Calculated properties

Within r2SCAN+rVV10, Ba4AuHgSb2 [P4/mmm, tetragonal] is found to have a cell volume per atom of 35 Å3/atom.
CsInSe2 [I4/mcm] was studied in r2SCAN+rVV10, where its cell volume per atom equals 33 Å3/atom.
Within r²SCAN, ThBiSb [Pnma, orthorhombic] is found to have a cell volume per atom of 31 Å3/atom.
Within r2SCAN+rVV10, In5Sb [Cmmm, orthorhombic] is found to have a cell volume per atom of 26 Å3/atom.
LiBa2SbTe [P-6m2, hexagonal] was studied in r2SCAN+rVV10, where its cell volume per atom equals 36 Å3/atom.
Within r²SCAN, AgMoO2(AsO4) [P21/c] is found to have a cell volume per atom of 13 Å3/atom.
Within vdW-DF-cx, NbTcO6 [R3, rhombohedral] is found to have a cell volume per atom of 13 Å3/atom.
Within r2SCAN+D4, Y3Rh [Pnma, orthorhombic] is found to have a cell volume per atom of 27 Å3/atom.
Within r²SCAN, LiGaTeS [Pna21, orthorhombic] is found to have a cell volume per atom of 25 Å3/atom.
Within r2SCAN+rVV10, In2ZrBr6 [I4/m, tetragonal] is found to have a cell volume per atom of 31 Å3/atom.
monoclinic scandium oxyfluoride was studied in HSE, where its cell volume per atom equals 11 Å3/atom. Measurements on it find a volume of 11.46 Å³/atom (diffraction).
Within r²SCAN, SrGaAl [Pnma, orthorhombic] is found to have a cell volume per atom of 24 Å3/atom.
TlBaBr3 [R-3, rhombohedral] was studied in r2SCAN+rVV10, where its cell volume per atom equals 40 Å3/atom.
1T-rhodium ditelluride was studied in r2SCAN+rVV10, where its cell volume per atom equals 24 Å3/atom. In the lab, RhTe2 (Pa-3) shows a volume of 22.27 Å³/atom (diffraction).
BeNF7 [R3m, rhombohedral] was studied in optB86b-vdW, where its cell volume per atom equals 14 Å3/atom.
silver tetrachloroaurate [I-4, tetragonal] was studied in optB86b-vdW, where its cell volume per atom equals 27 Å3/atom. When AgAuCl4 (C2/c) is measured, the volume is 24.88 Å³/atom (diffraction).
Within r²SCAN, NaTlCl4 [P4/nbm, tetragonal] is found to have a cell volume per atom of 29 Å3/atom.
BaSrCaMoO6 [F-43m, cubic] was studied in HSE, where its cell volume per atom equals 14 Å3/atom.
YThS2 [R-3m, rhombohedral] was studied in GGA-PBEsol, where its cell volume per atom equals 21 Å3/atom.
Within r2SCAN+rVV10, CsGeI2Br [Pm, monoclinic] is found to have a cell volume per atom of 39 Å3/atom.
Within r²SCAN, TiNbCN [P4/mmm, tetragonal] is found to have a cell volume per atom of 10 Å3/atom.
Within GGA-PBEsol, NaAgIn5 [P4/mmm, tetragonal] is found to have a cell volume per atom of 24 Å3/atom.
CsBrClF [Cm, monoclinic] was studied in r²SCAN, where its cell volume per atom equals 30 Å3/atom.
Within GGA-PBEsol, LaCoGe [P4/nmm, tetragonal] is found to have a cell volume per atom of 20 Å3/atom. In the lab, LaCoGe (P4/nmm) shows a volume of 20.60 Å³/atom (diffraction).
Within r2SCAN+rVV10, RbRh2P2 [P4/nmm, tetragonal] is found to have a cell volume per atom of 21 Å3/atom.
3R-Nb2CS2 was studied in r2SCAN+rVV10, where its cell volume per atom equals 16 Å3/atom. Experiment gives Nb2CS2 (R-3m) a volume of 15.76 Å³/atom (diffraction).
Rh3Ga5 [P-1, triclinic] was studied in r2SCAN+rVV10, where its cell volume per atom equals 15 Å3/atom.
Bi2In2Te2Se3 [R-3m] was studied in optB86b-vdW, where its cell volume per atom equals 32 Å3/atom.
Within r²SCAN, CaGeTe2 [R-3m, rhombohedral] (NM calculation) is found to have a cell volume per atom of 30 Å3/atom.
Within r2SCAN+D4, NO2ClF2 [P-1, triclinic] is found to have a cell volume per atom of 16 Å3/atom.
Within r²SCAN, Li2In3Al [Pmma, orthorhombic] is found to have a cell volume per atom of 21 Å3/atom.
Co2CuGe [I4/mmm, tetragonal] was studied in r²SCAN, where its cell volume per atom equals 11 Å3/atom.